DFT results

BiSbSeTe2 (Cm) (+4.5% biaxial strain in the (001) plane, other dimensions held) was studied in PET-OMat-S+D3(BJ) (machine-learned potential), where its elastic strain energy equals 23.82 meV per atom and its ⟨σ∥⟩ (tension positive) equals 2.323 GPa.

Within PBEsol+D3(BJ), KSbF6 (P4_2/mcm) (at 10 GPa) is found to have a me* of 0.85 m_e.

Within PBE, HfN (P63/mmc) (-1% biaxial strain in the (0001) plane) is found to have a volume of 11.5 Å³/atom. Measurements on unstrained HfN (Fm-3m) find a volume of 11.53 Å³/atom (diffraction).

Within SevenNet-l3i5 (machine-learned potential), BaVBi2 intermetallic (I4/mmm) is found to have a min. optical phonon freq. at Γ (imag. as negative) of 19.72 cm^-1.

Within PBEsol, GeSi5N8 (R-3m) is found to have a me* of 0.33 m_e.

Sr2CP2Cl2 (C2/m) was studied in LDA, where its formation energy equals -1.30 eV atom⁻¹.

the magnesium zinc oxide MgZn5O6 (Cm) (+2.4% uniaxial strain along [001]) was studied in rigid-ion Morse (force field), where its volume equals 11.8 Å³/atom.

the cadmium arsenide CdAs2 (I4_122) (+1% biaxial strain in the (001) plane) was studied in PET-OMAD-S (machine-learned potential), where its elastic strain energy equals 0.772 meV per atom and its ⟨σ∥⟩ (tension positive) equals 0.503 GPa.